compound  case  method  volume [Å³/atom]  measured
matlockite-type BaFCl  at 4.5 GPa  r2SCAN  21.6  BaFCl (P4/nmm) at ambient pressure: volume 23.25 Å³/atom (diffraction)